| Formula | Space group | Case | experimental value | Method | Volume [Å³ per atom] |
|---|---|---|---|---|---|
| PbCd3Se3Te | No. 25 | +3% isotropic strain within the (010) plane | - | PBEsol | 32.9 |
| TiCoGe | P-62m | -2.4% uniaxial strain along [11-20] | - | PET-OMat-S (machine-learned potential) | 13.7 |
| elemental silicon (Si) | No. 12 | uniaxial strain ε = +2% along [100] | unstrained Si (Fd-3m): volume = 20.02 Å³/atom (300 K, diffraction) | spline MEAM (force field) | 20.5 |
| CsK2As | No. 225 | - | - | r2SCAN | 35.4 |